| Compound | Symmetry | Case | Functional | Remark | Result | lab value |
|---|---|---|---|---|---|---|
| IrCu2 | I4/mmm | - | MACE-MPA-0 (machine-learned potential) | - | minimum optical phonon frequency ω_min at the Γ point (imaginary modes negative) 106.8 cm⁻¹ | - |
| tetragonal LiInO2 (lithium indium oxide) | I41/amd, tetragonal | - | PBEsol | - | minimum optical phonon frequency ω_min at the Γ point (imaginary modes negative) 125.9 cm⁻¹; mean high-frequency relative permittivity 4.411; static refractive index n(0) averaged over directions 2.100; refractive index difference n_e − n_o -0.012 | - |
| W3MoO12 | Pmm2 | +1.6% biaxial strain in the (001) plane | PET-MAD-S 1.6 (machine-learned potential) | - | minimum optical phonon frequency ω_min at the Γ point (imaginary modes negative) -237.1 cm⁻¹ | - |
| tetragonal Cd2SSe | P-4m2, tetragonal | -1% uniaxial deformation along [100] | PET-OMat-S (machine-learned potential) | - | minimum optical phonon frequency ω_min at the Γ point (imaginary modes negative) 47.94 cm⁻¹ | - |
| tetragonal NiAg2Zn | P4/mmm, tetragonal | - | PBEsol | - | minimum optical phonon frequency ω_min at the Γ point (imaginary modes negative) 104.6 cm⁻¹ | - |
| tetragonal GeSb2Se4 | I-4m2, tetragonal | - | r2SCAN | - | minimum optical phonon frequency ω_min at the Γ point (imaginary modes negative) -142.0 cm⁻¹ | - |
| trigonal HfMoCN | P3m1, trigonal | - | MACE-MPA-0 (machine-learned potential) | doubtful: it relaxed to a cell whose proportions differ from the given one's by over 8% | minimum optical phonon frequency ω_min at the Γ point (imaginary modes negative) 105.8 cm⁻¹ | - |
| rhombohedral InB3Sb4 | R3m, rhombohedral | - | PET-OMAD-S (machine-learned potential) | - | minimum optical phonon frequency ω_min at the Γ point (imaginary modes negative) 32.51 cm⁻¹ | - |
| LuF3 | P-3m1 | at 8 GPa | PBEsol | - | minimum optical phonon frequency ω_min at the Γ point (imaginary modes negative) 142.3 cm⁻¹; mean high-frequency relative permittivity 2.462; static refractive index n(0) averaged over directions 1.569; refractive index difference n_e − n_o 0.010 | LuF3 (Pnma) at ambient pressure: electronic permittivity = 2.367 (along b, 295 K, polarized infrared reflectance), refractive index = 1.525 (at 589 nm) |
| tetragonal Ga2O2Se | I4/mmm, tetragonal | - | MACE-MPA-0 (machine-learned potential) | - | minimum optical phonon frequency ω_min at the Γ point (imaginary modes negative) -122.8 cm⁻¹ | - |
| trigonal CuNi2AuSn2 | P-3m1, trigonal | - | PET-OMat-S (machine-learned potential) | - | minimum optical phonon frequency ω_min at the Γ point (imaginary modes negative) 55.30 cm⁻¹ | - |
| orthorhombic NbCrCSi | Pmm2, orthorhombic | - | PBEsol | - | minimum optical phonon frequency ω_min at the Γ point (imaginary modes negative) 119.7 cm⁻¹ | - |
| GaGeN2 | P63/mmc | - | PET-OMat-S (machine-learned potential) | - | minimum optical phonon frequency ω_min at the Γ point (imaginary modes negative) 53.87 cm⁻¹ | - |
| tetragonal hafnium oxide | - | under biaxial strain of -1% in the (001) plane | PBE | doubtful | minimum optical phonon frequency ω_min at the Γ point (imaginary modes negative) 72.39 cm⁻¹ | - |
| tetragonal BaZrO2Se | P4/mmm, tetragonal | at p = 5 GPa | PET-MAD-S 1.6 (machine-learned potential) | - | minimum optical phonon frequency ω_min at the Γ point (imaginary modes negative) -109.9 cm⁻¹ | - |
| trigonal InAl3N4 | P3m1, trigonal | - | PET-MAD-S 1.6 (machine-learned potential) | - | minimum optical phonon frequency ω_min at the Γ point (imaginary modes negative) 99.23 cm⁻¹ | - |
| cubic CaSrTi2O6 | Fm-3m, cubic | - | MACE-MPA-0 (machine-learned potential) | - | minimum optical phonon frequency ω_min at the Γ point (imaginary modes negative) -162.2 cm⁻¹ | - |
| orthorhombic RuCoNiSi6 | Imm2, orthorhombic | - | PET-OMat-S (machine-learned potential) | - | minimum optical phonon frequency ω_min at the Γ point (imaginary modes negative) 115.7 cm⁻¹ | - |
| trigonal HgZn3S4 | P3m1, trigonal | under biaxial strain of +0.75% in the (0001) plane | PBE | - | minimum optical phonon frequency ω_min at the Γ point (imaginary modes negative) 32.13 cm⁻¹ | - |
| fluorite-type cobalt disilicide | Fm-3m, cubic | at p = 15 GPa | GFN1-xTB (tight binding) | - | minimum optical phonon frequency ω_min at the Γ point (imaginary modes negative) 380.7 cm⁻¹ | - |
| trigonal SbAlNP | P3m1, trigonal | at the lattice parameters of GaAlNP | PBEsol | - | minimum optical phonon frequency ω_min at the Γ point (imaginary modes negative) 80.69 cm⁻¹ | - |
| rhombohedral Zn2AsBr | R3m, rhombohedral | +2.25% uniaxial deformation along [11-20] | PET-OMAD-S (machine-learned potential) | - | minimum optical phonon frequency ω_min at the Γ point (imaginary modes negative) 37.56 cm⁻¹ | - |
| trigonal TiPb2C3 | P3m1, trigonal | - | MACE-MPA-0 (machine-learned potential) | - | minimum optical phonon frequency ω_min at the Γ point (imaginary modes negative) -441.4 cm⁻¹ | - |
| hexagonal Ge3Si | P63mc, hexagonal | +1.5% shear, axes [0001] and [1-100] | GFN1-xTB (tight binding) | - | minimum optical phonon frequency ω_min at the Γ point (imaginary modes negative) 43.64 cm⁻¹ | - |
| orthorhombic Fe2CoPd2Ni3 | Pmm2, orthorhombic | - | PET-OMat-S (machine-learned potential) | - | minimum optical phonon frequency ω_min at the Γ point (imaginary modes negative) 119.3 cm⁻¹ | - |
| Hf3Mo2Ga3 | P63/mcm | - | PET-OMat-S (machine-learned potential) | - | minimum optical phonon frequency ω_min at the Γ point (imaginary modes negative) 60.87 cm⁻¹ | - |
| trigonal Al4In7GaN12 | P3m1, trigonal | - | PET-OMat-S (machine-learned potential) | - | minimum optical phonon frequency ω_min at the Γ point (imaginary modes negative) 76.22 cm⁻¹ | - |
| wurtzite GaAs | P63mc | +1.5% biaxial strain in the (0001) plane, other dimensions held | PBEsol | - | minimum optical phonon frequency ω_min at the Γ point (imaginary modes negative) 54.38 cm⁻¹ | - |
| rhombohedral LaYAl2O6 | R32, rhombohedral | - | MACE-MPA-0 (machine-learned potential) | - | minimum optical phonon frequency ω_min at the Γ point (imaginary modes negative) -76.41 cm⁻¹ | - |
| tetragonal YGaN2 | P-4m2, tetragonal | at the lattice parameters of ScGaN2 | PBE | - | minimum optical phonon frequency ω_min at the Γ point (imaginary modes negative) 154.2 cm⁻¹ | - |
| rhombohedral MgInAlO4 | R3m, rhombohedral | - | SevenNet-l3i5 (machine-learned potential) | - | minimum optical phonon frequency ω_min at the Γ point (imaginary modes negative) 115.4 cm⁻¹ | - |
| rutile titanium dioxide | P42/mnm, tetragonal | - | PBEsol | - | minimum optical phonon frequency ω_min at the Γ point (imaginary modes negative) 65.77 cm⁻¹ | - |